Relaxed structures from a DFT study of La on Zn's site in ZnS (F-43m)

They can include metastable forms and reference structures, such as a clean host or a free molecule. Learned potentials proposed many of the starting structures, and made any amorphous part.

A periodic cell (LaS27Zn26, charge +1), relaxed in r2SCAN:
54
Lattice="-8.0852 0 8.0852 0 8.0852 8.0852 -8.0852 8.0852 0" pbc="T T T"
Zn -2.716 2.74 0.035
Zn -5.395 2.729 2.69
Zn -0.041 2.757 2.725
Zn -2.779 0.067 2.77
Zn -8.081 5.322 2.79
S -4.045 4.062 4.039
S -6.748 6.755 4.036
S -9.437 9.451 4.045
Zn -5.314 0.066 5.31
Zn -8.047 2.742 5.367
Zn -2.696 2.727 5.386
Zn -10.776 5.405 5.397
Zn -5.389 5.414 5.38
Zn -8.095 8.103 5.398
Zn -5.396 10.78 5.395
S -6.734 4.071 6.733
S -9.435 6.747 6.738
S -4.045 6.752 6.739
S -6.743 9.439 6.739
S -12.121 9.451 6.733
S -9.428 12.156 6.744
Zn -5.357 2.757 8.043
Zn -13.379 5.318 8.093
Zn -2.797 5.321 8.061
Zn -8.085 5.416 8.085
Zn -10.773 8.103 8.077
Zn -5.401 8.101 8.09
Zn -8.088 10.786 8.082
La -8.045 15.928 8.128
S -9.437 4.068 9.434
S -6.735 6.745 9.435
S -12.134 6.751 9.425
S -9.43 9.439 9.429
S -4.053 9.452 9.434
S -6.75 12.16 9.421
S -12.15 12.101 9.45
S -14.681 9.606 9.57
S -9.716 14.581 9.698
Zn -10.787 5.412 10.781
Zn -5.396 5.404 10.774
Zn -13.423 8.093 10.832
Zn -8.08 8.101 10.769
Zn -10.775 10.779 10.776
S -9.427 6.75 12.125
S -12.118 9.445 12.139
S -6.734 9.45 12.118
S -14.806 12.101 12.105
S -12.127 14.816 12.129
S -9.45 12.096 12.161
Zn -8.105 5.322 13.376
Zn -10.812 8.086 13.442
S -14.555 14.581 14.547
S -9.53 9.56 14.724
S -12.095 12.094 14.807

A periodic cell (LaS27Zn26, charge -1), relaxed in r2SCAN with forces of up to 0.18 eV/Å left:
54
Lattice="-8.0852 0 8.0852 0 8.0852 8.0852 -8.0852 8.0852 0" pbc="T T T"
Zn -2.78 5.338 2.585
Zn -2.696 0.034 2.666
Zn -5.29 8.137 2.849
Zn -8.091 10.907 2.834
S -4.089 3.996 4.011
S -6.749 6.721 4.04
S -9.46 9.424 4.046
Zn -5.259 0.027 5.24
Zn -2.748 2.666 5.385
Zn -5.425 5.358 5.377
Zn -8.099 8.086 5.39
Zn -0.422 5.782 5.73
Zn -2.134 7.489 5.896
S -6.759 4.001 6.748
S -9.457 6.724 6.742
S -6.747 9.435 6.697
S -4.137 6.649 6.769
S -12.192 9.42 6.763
S -9.52 12.016 6.768
Zn -5.429 8.08 8.026
Zn -8.121 10.731 8.047
Zn -8.116 5.378 8.097
Zn -2.721 5.368 8.088
Zn -10.812 8.071 8.104
Zn -2.753 10.814 8.077
Zn -5.34 13.389 8.075
Zn -13.441 10.864 8.165
S -9.452 3.979 9.41
S -12.226 6.742 9.414
S -6.734 6.72 9.39
S -9.48 9.441 9.422
S -4.073 9.41 9.399
S -6.774 12.108 9.39
S -12.125 12.149 9.502
S -9.504 14.785 9.49
S -14.665 9.628 9.708
Zn -8.122 8.058 10.688
Zn -5.435 10.754 10.743
Zn -5.484 5.352 10.828
Zn -10.878 10.709 10.848
Zn -8.087 13.491 10.76
S -9.48 6.662 11.83
S -9.455 12.169 12.046
S -12.07 14.813 12.04
S -6.775 9.392 12.101
S -14.91 12.222 12.237
S -12.04 9.359 12.266
Zn -13.481 10.791 13.335
Zn -8.094 10.899 13.355
Zn -10.793 13.471 13.466
S -9.661 9.731 14.544
S -14.448 14.551 14.479
S -12.13 12.095 14.788
La -7.888 8.185 15.854

A periodic cell (LaS27Zn26, atomic moments summing to 0.6 μB), relaxed in r2SCAN with forces of up to 0.22 eV/Å left:
54
Lattice="-8.0852 0 8.0852 0 8.0852 8.0852 -8.0852 8.0852 0" pbc="T T T"
Zn -2.703 2.726 0.05
Zn -5.403 2.729 2.683
Zn -0.053 2.742 2.717
Zn -5.337 8.079 2.748
Zn -2.761 0.065 2.752
Zn -8.086 5.321 2.786
S -4.047 4.06 4.039
S -6.753 6.747 4.036
S -9.441 9.445 4.054
Zn -5.333 0.066 5.325
Zn -8.035 2.725 5.384
Zn -2.692 2.726 5.393
Zn -10.78 5.398 5.391
Zn -5.395 5.419 5.38
Zn -8.091 8.102 5.396
Zn -2.72 8.078 5.366
S -6.733 4.078 6.734
S -9.44 6.745 6.73
S -4.051 6.747 6.739
S -12.115 9.446 6.729
S -6.739 9.443 6.735
S -9.428 12.156 6.742
Zn -5.367 2.742 8.032
Zn -13.382 5.32 8.087
Zn -2.792 5.33 8.06
Zn -8.088 5.424 8.083
Zn -10.774 8.102 8.079
Zn -5.403 8.1 8.085
Zn -8.089 10.789 8.082
La -8.029 16.003 8.133
S -9.436 4.078 9.437
S -12.133 6.748 9.419
S -6.732 6.742 9.438
S -9.436 9.443 9.432
S -4.063 9.446 9.436
S -12.154 12.098 9.44
S -6.751 12.16 9.42
S -14.635 9.638 9.619
S -9.716 14.567 9.697
Zn -10.789 5.418 10.777
Zn -5.392 5.398 10.778
Zn -8.086 8.099 10.767
Zn -10.781 10.787 10.78
S -9.431 6.748 12.121
S -12.113 9.438 12.142
S -6.735 9.446 12.108
S -14.815 12.098 12.101
S -12.127 14.823 12.129
S -9.44 12.085 12.17
Zn -8.109 5.33 13.379
Zn -13.475 10.785 13.474
S -14.553 14.564 14.539
S -9.56 9.578 14.697
S -12.086 12.085 14.814

A periodic cell (LaS27Zn26, charge -1), relaxed in r2SCAN with forces of up to 0.24 eV/Å left:
54
Lattice="-8.0852 0 8.0852 0 8.0852 8.0852 -8.0852 8.0852 0" pbc="T T T"
Zn -2.66 2.651 0.007
La -7.815 7.862 0.43
Zn -2.022 0.694 2.097
Zn -0.276 2.4 2.488
Zn -2.748 5.394 2.686
S -6.787 6.764 4.016
S -4.095 4.053 4.063
S -9.564 9.445 4.312
Zn -0.048 5.232 5.237
Zn -5.475 10.784 5.339
Zn -5.427 5.43 5.382
Zn -8.15 8.092 5.441
Zn -2.638 8.05 5.438
Zn -2.798 2.728 5.5
S -6.748 4.053 6.73
S -9.483 6.685 6.733
S -12.227 9.373 6.735
S -4.059 6.733 6.754
S -6.747 9.403 6.758
S -9.462 12.147 6.769
Zn -5.319 2.774 8.025
Zn -10.824 8.067 8.05
Zn -8.119 5.409 8.09
Zn -2.75 5.36 8.099
Zn -5.409 8.074 8.127
Zn -8.119 10.763 8.076
S -9.495 4.119 9.411
S -12.2 6.698 9.394
S -6.739 6.682 9.441
S -9.466 9.391 9.419
S -4.122 9.47 9.421
S -12.118 12.105 9.442
S -6.773 12.149 9.413
S -14.388 9.706 9.726
S -9.738 14.518 9.768
Zn -8.083 8.056 10.751
Zn -10.787 10.765 10.782
Zn -5.42 10.795 10.771
Zn -13.308 8.065 10.92
Zn -8.138 13.337 10.894
Zn -13.504 13.408 10.868
S -14.953 11.965 12.006
S -12.101 14.788 12.018
S -9.454 6.709 12.099
S -6.739 9.405 12.098
S -12.04 9.419 12.239
S -9.452 12.02 12.217
Zn -5.311 7.997 13.309
Zn -10.877 13.493 13.414
Zn -8.049 10.728 13.481
S -14.688 14.561 14.513
S -9.386 9.412 14.805
S -12.106 12.026 14.768
Zn -13.432 13.36 16.061

A periodic cell (LaS27Zn26, charge -1), relaxed in r2SCAN with forces of up to 0.32 eV/Å left:
54
Lattice="-8.0852 0 8.0852 0 8.0852 8.0852 -8.0852 8.0852 0" pbc="T T T"
Zn -2.763 2.737 0.061
Zn -0.062 2.739 2.741
Zn -5.347 8.069 2.758
S -4.022 4.074 4.006
S -6.75 6.715 4.029
S -9.437 9.401 4.019
Zn -2.637 2.741 5.337
Zn -5.384 5.409 5.378
Zn -2.763 8.037 5.351
Zn -8.101 8.074 5.395
Zn -5.4 10.768 5.396
Zn -7.853 2.424 5.617
Zn -6.019 0.731 6.005
S -6.716 4.145 6.75
S -9.438 6.7 6.713
S -6.738 9.402 6.746
S -11.959 9.477 6.689
S -9.41 12.161 6.734
S -4.033 6.697 6.761
Zn -5.46 2.586 7.947
Zn -10.746 8.091 8.038
La -8.024 16.016 8.04
Zn -8.078 5.434 8.082
Zn -5.397 8.063 8.109
Zn -8.084 10.781 8.082
Zn -10.889 13.34 8.128
S -9.442 4.065 9.433
S -12.144 6.757 9.391
S -9.424 9.419 9.42
S -4.015 9.389 9.437
S -12.19 11.996 9.438
S -6.741 12.175 9.399
S -6.71 6.688 9.451
S -14.694 9.587 9.667
S -9.679 14.519 9.709
Zn -8.041 8.091 10.738
Zn -5.345 10.825 10.687
Zn -10.783 5.442 10.757
Zn -10.741 10.794 10.807
Zn -13.381 13.467 10.818
Zn -8.117 13.315 10.927
Zn -10.91 16.092 10.914
S -6.66 9.457 11.91
S -9.408 6.746 12.119
S -12.125 9.42 12.139
S -14.812 12.073 12.098
S -12.178 14.788 12.223
S -9.346 11.94 12.27
Zn -8.067 5.322 13.389
Zn -10.764 13.431 13.373
S -14.507 14.539 14.488
S -9.712 9.534 14.741
S -12.095 12.074 14.8
Zn -13.397 13.409 16.121

A periodic cell (LaS27Zn26, charge +1), relaxed in r2SCAN with forces of up to 0.17 eV/Å left:
54
Lattice="-8.0852 0 8.0852 0 8.0852 8.0852 -8.0852 8.0852 0" pbc="T T T"
La -7.738 7.634 0.351
Zn -0.059 2.772 2.729
S -4.078 4.06 4.005
S -6.787 6.755 3.977
S -9.462 9.445 4.019
Zn -0.05 5.308 5.258
Zn -5.426 5.411 5.346
Zn -8.066 2.628 5.437
Zn -2.734 2.72 5.357
Zn -2.649 8.046 5.439
Zn -8.124 8.102 5.374
Zn -5.397 10.752 5.392
S -6.754 4.06 6.713
S -9.446 6.736 6.726
S -4.085 6.727 6.725
S -12.156 9.439 6.711
S -6.772 9.425 6.724
S -9.461 12.145 6.707
Zn -5.354 2.778 8.025
Zn -2.825 5.31 8.034
Zn -8.125 10.785 8.048
Zn -8.095 5.405 8.078
Zn -10.796 8.103 8.051
Zn -5.428 8.087 8.077
Zn -2.652 10.712 8.103
S -9.458 4.053 9.417
S -6.738 6.721 9.43
S -12.197 6.757 9.384
S -9.447 9.425 9.405
S -4.087 9.432 9.425
S -6.794 12.19 9.381
S -12.14 12.085 9.452
S -14.608 9.68 9.642
S -9.759 14.542 9.69
Zn -10.825 5.41 10.74
Zn -8.094 8.083 10.745
Zn -5.43 10.824 10.738
Zn -5.401 5.379 10.773
Zn -2.803 8.135 10.833
Zn -10.778 10.757 10.774
Zn -13.368 8.13 10.892
Zn -8.156 13.337 10.915
S -9.45 6.726 12.087
S -6.749 9.437 12.081
S -14.804 12.08 12.116
S -12.134 14.794 12.122
S -12.043 9.42 12.21
S -9.456 12.01 12.221
Zn -5.341 8.135 13.363
Zn -10.78 13.475 13.47
S -14.555 14.532 14.493
S -12.032 12.011 14.79
S -9.355 9.336 14.903
Zn -13.337 13.328 16.103

A periodic cell (LaS64Zn63, charge +1), relaxed in r2SCAN:
128
Lattice="-10.7802 0 10.7802 0 10.7802 10.7802 -10.7802 10.7802 0" pbc="T T T"
Zn -2.754 2.758 0.025
Zn -5.374 5.373 0.019
Zn -7.978 7.98 0.004
Zn -5.398 2.701 2.7
Zn -8.082 5.387 2.698
Zn -2.7 5.401 2.7
Zn -5.385 8.081 2.698
Zn -2.799 0.024 2.797
Zn -0.025 2.777 2.77
Zn -10.776 7.981 2.802
Zn -8.005 10.774 2.774
S -4.042 4.043 4.042
S -6.74 6.739 4.04
S -9.437 9.43 4.035
S -12.13 12.125 4.042
Zn -5.39 0.021 5.39
Zn -8.08 2.701 5.382
Zn -2.7 2.702 5.397
Zn -10.76 5.373 5.405
Zn -5.39 5.392 5.39
Zn -0.021 5.382 5.383
Zn -13.479 8.076 5.408
Zn -8.082 8.082 5.394
Zn -2.699 8.082 5.384
Zn -10.784 10.778 5.399
Zn -5.385 10.76 5.394
Zn -8.085 13.472 5.402
S -6.738 4.042 6.738
S -9.431 6.74 6.74
S -4.041 6.739 6.739
S -12.128 9.428 6.737
S -6.742 9.429 6.74
S -14.818 12.128 6.742
S -9.435 12.122 6.738
S -12.13 14.818 6.743
Zn -7.982 0.023 7.981
Zn -10.754 2.759 8.025
Zn -0.01 7.984 7.979
Zn -2.755 10.766 8.025
Zn -5.383 2.702 8.079
Zn -13.473 5.394 8.087
Zn -8.079 5.401 8.08
Zn -2.699 5.387 8.081
Zn -16.152 8.076 8.081
Zn -10.78 8.088 8.089
Zn -5.396 8.083 8.08
Zn -13.472 10.779 8.088
Zn -8.089 10.779 8.089
Zn -10.781 13.471 8.088
Zn -5.396 13.469 8.087
Zn -8.078 16.145 8.08
S -9.429 4.047 9.431
S -12.127 6.734 9.433
S -6.739 6.74 9.432
S -14.823 9.428 9.432
S -9.433 9.43 9.434
S -4.04 9.427 9.438
S -17.518 12.125 9.429
S -12.127 12.123 9.434
S -6.737 12.122 9.436
S -14.817 14.818 9.43
S -9.434 14.82 9.435
S -12.125 17.526 9.435
Zn -8.009 2.777 10.755
Zn -10.779 5.403 10.781
Zn -5.397 5.382 10.759
Zn -2.802 7.984 10.769
Zn -13.471 8.087 10.78
Zn -8.088 8.088 10.781
Zn -16.16 10.778 10.777
Zn -10.78 10.78 10.78
Zn -5.4 10.778 10.784
Zn -13.472 13.471 10.779
Zn -8.088 13.471 10.781
Zn -10.781 16.162 10.779
La -10.745 21.422 10.815
S -12.129 4.047 12.13
S -14.82 6.739 12.129
S -9.43 6.735 12.13
S -17.525 9.43 12.123
S -12.126 9.43 12.127
S -6.736 9.428 12.13
S -14.822 12.122 12.125
S -9.432 12.123 12.128
S -4.043 12.124 12.132
S -17.487 14.846 12.143
S -12.126 14.82 12.126
S -6.742 14.818 12.13
S -14.869 17.461 12.15
S -9.436 17.528 12.124
S -20.03 12.323 12.309
S -12.385 19.968 12.38
Zn -8.084 5.397 13.477
Zn -10.779 8.088 13.472
Zn -5.405 8.077 13.479
Zn -13.471 10.779 13.472
Zn -8.087 10.779 13.473
Zn -16.158 13.472 13.475
Zn -10.78 13.471 13.472
Zn -13.48 16.145 13.482
S -12.128 6.74 14.821
S -14.82 9.428 14.818
S -9.43 9.428 14.824
S -12.124 12.121 14.823
S -6.741 12.128 14.819
S -14.823 14.809 14.829
S -9.43 14.818 14.817
S -17.514 17.504 14.826
S -17.481 12.136 14.86
S -20.198 14.846 14.853
S -12.147 17.457 14.875
S -14.865 20.186 14.869
Zn -8.081 8.077 16.155
Zn -10.776 10.777 16.16
Zn -13.473 13.469 16.164
Zn -16.169 16.162 16.171
S -12.122 9.427 17.521
S -14.844 12.129 17.497
S -9.427 12.124 17.517
S -17.511 14.809 17.517
S -12.137 14.834 17.5
S -20.19 17.461 17.472
S -14.821 17.501 17.518
S -17.471 20.186 17.475
S -19.96 19.968 19.957
S -12.272 12.281 20.068
S -14.84 14.834 20.203
S -17.465 17.457 20.193

A periodic cell (LaS64Zn63, charge -1), relaxed in r2SCAN with forces of up to 0.10 eV/Å left:
128
Lattice="-10.7802 0 10.7802 0 10.7802 10.7802 -10.7802 10.7802 0" pbc="T T T"
La -10.579 10.688 0.304
Zn -2.03 0.674 2.139
Zn -0.279 2.392 2.477
Zn -5.396 2.701 2.724
Zn -8.079 5.389 2.693
Zn -5.392 8.076 2.691
S -6.752 6.752 4.046
S -9.448 9.457 4.038
S -4.053 4.062 4.069
S -12.205 12.167 4.331
Zn -10.772 16.089 5.33
Zn -8.065 2.689 5.379
Zn -10.76 5.362 5.434
Zn -5.399 5.405 5.392
Zn -8.094 8.105 5.393
Zn -2.696 8.073 5.385
Zn -5.344 10.764 5.445
Zn -10.807 10.792 5.461
Zn -13.549 13.521 5.526
S -6.744 4.052 6.742
S -9.424 6.746 6.748
S -4.05 6.745 6.747
S -12.139 9.397 6.767
S -6.737 9.434 6.753
S -14.885 12.109 6.785
S -9.41 12.131 6.764
S -12.131 14.863 6.789
Zn -0.005 7.971 7.965
Zn -10.739 2.71 8.059
Zn -5.402 2.7 8.087
Zn -8.074 5.411 8.091
Zn -2.703 5.402 8.101
Zn -10.784 8.088 8.095
Zn -5.387 8.095 8.097
Zn -13.48 10.779 8.077
Zn -8.079 10.793 8.105
Zn -2.69 10.762 8.071
Zn -10.784 13.474 8.085
Zn -5.388 13.473 8.09
S -9.412 4.054 9.441
S -12.125 6.737 9.427
S -6.729 6.746 9.439
S -14.828 9.418 9.436
S -9.42 9.424 9.443
S -4.032 9.429 9.447
S -17.518 12.109 9.415
S -12.131 12.12 9.439
S -6.727 12.123 9.443
S -14.836 14.827 9.436
S -9.426 14.82 9.437
S -12.123 17.519 9.429
Zn -7.938 2.805 10.739
Zn -13.449 2.703 10.809
Zn -10.768 5.426 10.791
Zn -5.377 5.413 10.786
Zn -13.474 8.078 10.78
Zn -8.066 8.094 10.806
Zn -16.166 10.775 10.775
Zn -10.776 10.775 10.778
Zn -5.385 10.78 10.813
Zn -13.48 13.479 10.774
Zn -8.078 13.474 10.784
Zn -5.352 16.124 10.781
Zn -10.78 16.167 10.777
Zn -13.54 18.784 10.788
S -12.154 4.145 12.105
S -14.837 6.741 12.126
S -9.411 6.739 12.139
S -17.53 9.406 12.107
S -12.128 9.428 12.132
S -6.719 9.417 12.147
S -14.827 12.123 12.127
S -9.43 12.121 12.131
S -4.108 12.183 12.113
S -12.126 14.819 12.129
S -6.74 14.828 12.136
S -9.426 17.523 12.125
S -17.449 14.887 12.154
S -14.86 17.476 12.159
S -19.773 12.406 12.395
S -12.374 19.91 12.394
Zn -13.484 5.414 13.488
Zn -10.776 8.075 13.476
Zn -13.477 10.778 13.476
Zn -8.063 10.779 13.475
Zn -16.156 13.488 13.489
Zn -10.776 13.474 13.476
Zn -18.914 16.118 13.524
Zn -13.474 16.171 13.488
Zn -18.7 10.763 13.605
Zn -10.798 18.749 13.585
Zn -16.12 18.9 13.562
S -20.304 14.74 14.748
S -12.125 6.739 14.833
S -14.825 9.422 14.822
S -9.419 9.421 14.82
S -12.124 12.12 14.825
S -6.731 12.118 14.839
S -14.805 14.812 14.844
S -9.425 14.821 14.825
S -17.519 17.482 14.81
S -14.779 20.256 14.784
S -17.422 12.142 14.919
S -12.14 17.443 14.913
Zn -18.923 13.503 16.123
Zn -13.54 18.917 16.131
Zn -16.102 21.502 16.107
Zn -10.764 10.766 16.157
Zn -13.461 13.475 16.184
Zn -16.178 16.167 16.175
Zn -18.843 18.832 16.151
S -20.194 17.431 17.442
S -12.12 9.415 17.502
S -14.799 12.123 17.536
S -9.41 12.117 17.502
S -17.517 14.785 17.5
S -12.112 14.813 17.534
S -14.812 17.496 17.508
S -17.464 20.173 17.46
Zn -7.995 10.766 18.76
Zn -18.854 16.134 18.835
Zn -16.149 18.842 18.842
Zn -13.478 16.172 18.864
S -20.007 19.972 19.938
S -12.159 12.189 20.111
S -14.809 14.814 20.194
S -17.459 17.439 20.18
Zn -18.79 18.757 21.507

A periodic cell (LaS64Zn63, charge +1), relaxed in r2SCAN with forces of up to 0.18 eV/Å left:
128
Lattice="-10.7802 0 10.7802 0 10.7802 10.7802 -10.7802 10.7802 0" pbc="T T T"
Zn -2.732 2.732 0.044
Zn -5.355 5.352 0.028
Zn -7.971 7.974 0.007
La -10.675 10.635 0.112
Zn -5.393 2.691 2.714
Zn -8.076 5.381 2.701
Zn -2.692 5.393 2.713
Zn -5.38 8.075 2.7
Zn -10.773 7.975 2.807
Zn -13.571 10.79 2.806
Zn -7.977 10.774 2.803
Zn -10.791 13.567 2.804
S -6.733 6.731 4.046
S -9.432 9.431 4.039
S -4.036 4.034 4.051
S -12.123 12.119 4.051
Zn -8.066 2.692 5.386
Zn -10.745 5.354 5.421
Zn -5.385 5.385 5.396
Zn -13.473 8.061 5.421
Zn -8.078 8.075 5.4
Zn -2.691 8.067 5.387
Zn -5.358 10.741 5.419
Zn -16.16 10.785 5.399
Zn -10.781 10.774 5.412
Zn -13.477 13.476 5.406
Zn -8.07 13.466 5.423
Zn -10.787 16.159 5.399
S -6.729 4.033 6.745
S -4.035 6.727 6.745
S -12.125 9.421 6.746
S -14.814 12.122 6.747
S -9.43 12.116 6.748
S -12.125 14.812 6.747
S -9.421 6.731 6.75
S -6.736 9.417 6.75
Zn -10.736 2.729 8.048
Zn -2.728 10.733 8.049
Zn -18.753 10.788 7.987
Zn -10.786 18.754 7.989
Zn -13.457 5.374 8.096
Zn -8.067 5.393 8.088
Zn -16.137 8.06 8.086
Zn -10.775 8.081 8.095
Zn -5.393 8.068 8.088
Zn -13.469 10.778 8.091
Zn -8.086 10.77 8.097
Zn -5.381 13.444 8.104
Zn -16.155 13.475 8.085
Zn -10.78 13.467 8.093
Zn -8.064 16.134 8.089
Zn -13.475 16.156 8.085
S -9.413 4.037 9.444
S -12.117 6.724 9.442
S -6.729 6.728 9.446
S -14.813 9.42 9.435
S -9.427 9.419 9.444
S -4.04 9.411 9.449
S -17.51 12.117 9.437
S -12.121 12.117 9.438
S -6.732 12.107 9.448
S -14.813 14.812 9.436
S -9.426 14.809 9.439
S -12.119 17.51 9.439
Zn -10.768 5.394 10.791
Zn -13.465 8.08 10.784
Zn -8.081 8.078 10.789
Zn -16.148 10.774 10.778
Zn -10.775 10.773 10.784
Zn -5.399 10.761 10.8
Zn -13.467 13.467 10.78
Zn -8.083 13.463 10.788
Zn -18.755 13.567 10.767
Zn -10.776 16.148 10.782
Zn -16.162 16.159 10.773
Zn -13.569 18.755 10.772
S -12.115 4.038 12.147
S -14.81 6.73 12.137
S -9.42 6.723 12.14
S -17.521 9.431 12.127
S -12.115 9.419 12.132
S -6.729 9.41 12.146
S -14.811 12.115 12.13
S -9.425 12.111 12.133
S -4.041 12.111 12.147
S -12.119 14.809 12.133
S -6.734 14.807 12.139
S -9.433 17.522 12.126
S -17.461 14.846 12.162
S -14.853 17.456 12.162
S -19.974 12.364 12.365
S -12.372 19.968 12.375
Zn -10.771 8.078 13.479
Zn -13.463 10.768 13.473
Zn -8.08 10.771 13.48
Zn -16.136 13.465 13.489
Zn -10.77 13.462 13.475
Zn -13.469 16.135 13.492
Zn -18.853 16.172 13.487
Zn -16.178 18.843 13.495
S -12.114 6.728 14.831
S -14.809 9.415 14.823
S -9.413 9.41 14.83
S -12.109 12.105 14.826
S -6.73 12.111 14.83
S -14.8 14.794 14.846
S -9.418 14.807 14.823
S -17.499 17.487 14.84
S -17.452 12.13 14.887
S -20.178 14.847 14.879
S -12.132 17.445 14.889
S -14.854 20.174 14.88
Zn -10.758 10.761 16.161
Zn -13.45 13.445 16.177
Zn -16.154 16.14 16.181
Zn -18.844 18.842 16.161
S -12.11 9.41 17.518
S -14.815 12.108 17.522
S -9.412 12.11 17.519
S -17.492 14.795 17.536
S -12.115 14.809 17.52
S -20.176 17.455 17.487
S -14.807 17.483 17.53
S -17.459 20.173 17.485
S -19.963 19.966 19.968
S -12.229 12.229 20.112
S -14.817 14.809 20.218
S -17.45 17.446 20.207

A periodic cell (LaS27Zn26, charge +1), relaxed in HSE06:
54
Lattice="-8.0852 0 8.0852 0 8.0852 8.0852 -8.0852 8.0852 0" pbc="T T T"
Zn -2.717 2.739 0.037
Zn -5.397 2.736 2.689
Zn -0.043 2.76 2.73
Zn -2.781 0.064 2.771
Zn -8.082 5.309 2.803
S -4.046 4.067 4.039
S -6.752 6.756 4.031
S -9.439 9.449 4.046
Zn -5.314 0.064 5.306
Zn -8.048 2.739 5.369
Zn -2.698 2.732 5.386
Zn -10.772 5.405 5.399
Zn -5.392 5.42 5.379
Zn -8.095 8.105 5.398
Zn -2.73 8.082 5.355
Zn -5.397 10.775 5.397
S -6.736 4.072 6.731
S -9.434 6.749 6.736
S -4.047 6.752 6.742
S -12.122 9.45 6.731
S -6.745 9.44 6.742
S -9.427 12.159 6.742
Zn -5.354 2.761 8.041
Zn -13.367 5.309 8.091
Zn -2.804 5.317 8.061
Zn -8.086 5.421 8.084
Zn -10.771 8.106 8.076
Zn -5.404 8.103 8.089
Zn -8.089 10.79 8.082
La -8.036 15.932 8.135
S -9.437 4.072 9.434
S -6.736 6.747 9.434
S -12.137 6.756 9.42
S -9.428 9.44 9.426
S -4.056 9.451 9.435
S -6.752 12.167 9.42
S -12.151 12.1 9.456
S -14.679 9.605 9.574
S -9.704 14.582 9.692
Zn -10.79 5.419 10.779
Zn -5.399 5.405 10.771
Zn -13.417 8.092 10.838
Zn -8.08 8.103 10.767
Zn -10.773 10.775 10.773
S -9.427 6.752 12.125
S -12.115 9.447 12.14
S -6.735 9.451 12.115
S -14.798 12.099 12.104
S -12.127 14.806 12.129
S -9.456 12.088 12.165
Zn -8.107 5.317 13.367
S -14.562 14.582 14.554
S -9.528 9.548 14.729
S -12.091 12.088 14.8

A periodic cell (LaS27Zn26, charge -1), relaxed in HSE06 with forces of up to 0.17 eV/Å left:
54
Lattice="-8.0852 0 8.0852 0 8.0852 8.0852 -8.0852 8.0852 0" pbc="T T T"
La -7.81 7.868 0.441
Zn -2.043 0.68 2.116
Zn -0.285 2.395 2.479
Zn -2.746 5.393 2.681
S -6.787 6.764 4.02
S -4.095 4.061 4.062
S -9.564 9.449 4.315
Zn -0.045 5.225 5.232
Zn -5.478 10.784 5.34
Zn -5.429 5.431 5.386
Zn -8.15 8.093 5.442
Zn -2.633 8.053 5.443
Zn -2.803 2.734 5.5
S -6.752 4.053 6.732
S -9.48 6.684 6.731
S -12.224 9.369 6.734
S -4.055 6.733 6.753
S -6.747 9.405 6.759
S -9.463 12.151 6.767
Zn -5.318 2.775 8.024
Zn -8.115 5.412 8.094
Zn -2.752 5.361 8.101
Zn -10.819 8.063 8.051
Zn -5.407 8.073 8.123
Zn -2.659 10.732 8.093
Zn -8.119 10.763 8.072
S -9.495 4.117 9.404
S -12.2 6.695 9.39
S -6.735 6.689 9.444
S -9.463 9.393 9.415
S -4.127 9.471 9.421
S -12.124 12.109 9.449
S -6.77 12.144 9.412
S -14.389 9.704 9.725
S -9.724 14.523 9.764
Zn -8.091 8.054 10.752
Zn -10.788 10.761 10.779
Zn -5.42 10.797 10.777
Zn -13.309 8.06 10.917
Zn -8.127 13.335 10.895
Zn -13.507 13.412 10.874
S -14.951 11.954 11.995
S -12.087 14.799 12.002
S -9.458 6.707 12.104
S -6.743 9.402 12.097
S -12.043 9.418 12.236
S -9.453 12.024 12.213
Zn -5.309 7.995 13.304
Zn -10.878 13.496 13.41
Zn -8.051 10.725 13.483
S -14.701 14.573 14.52
S -9.373 9.401 14.822
S -12.105 12.027 14.767
Zn -13.436 13.36 16.058

A periodic cell (LaS27Zn26, net moment 1 μB), relaxed in HSE06 with forces of up to 0.25 eV/Å left:
54
Lattice="-8.0852 0 8.0852 0 8.0852 8.0852 -8.0852 8.0852 0" pbc="T T T"
Zn -2.637 2.648 0.07
La -8.153 8.116 0.245
Zn -2.717 0.082 2.702
Zn -5.401 2.72 2.683
Zn -0.103 2.682 2.658
Zn -8.051 5.301 2.769
Zn -5.298 8.053 2.757
S -4.048 4.059 4.038
S -6.749 6.752 4.032
S -9.454 9.44 4.09
Zn -8.029 2.737 5.333
Zn -2.725 8.05 5.332
Zn -2.704 2.718 5.399
Zn -5.39 5.415 5.38
Zn -8.098 8.105 5.405
S -6.736 4.064 6.729
S -9.435 6.739 6.729
S -4.045 6.748 6.74
S -12.127 9.428 6.722
S -6.738 9.438 6.731
S -9.425 12.14 6.729
Zn -5.322 2.765 8.019
Zn -2.768 5.319 8.037
Zn -8.089 5.423 8.085
Zn -10.772 8.094 8.075
Zn -5.411 8.103 8.09
Zn -8.085 10.785 8.077
S -9.445 4.106 9.426
S -12.134 6.736 9.41
S -6.732 6.738 9.431
S -9.43 9.433 9.423
S -4.09 9.442 9.437
S -12.133 12.119 9.441
S -6.735 12.144 9.412
S -14.528 9.662 9.648
S -9.681 14.529 9.679
Zn -10.789 5.419 10.769
Zn -5.404 5.389 10.789
Zn -8.081 8.093 10.765
Zn -10.775 10.779 10.774
S -9.426 6.734 12.114
S -12.11 9.446 12.146
S -6.724 9.434 12.107
S -14.839 12.087 12.091
S -12.119 14.813 12.116
S -9.443 12.104 12.15
Zn -8.085 5.341 13.399
Zn -5.344 8.097 13.411
Zn -13.478 10.805 13.474
Zn -10.795 13.474 13.485
S -9.544 9.56 14.608
S -14.697 14.694 14.658
S -12.084 12.077 14.837
Zn -13.42 13.432 16.136
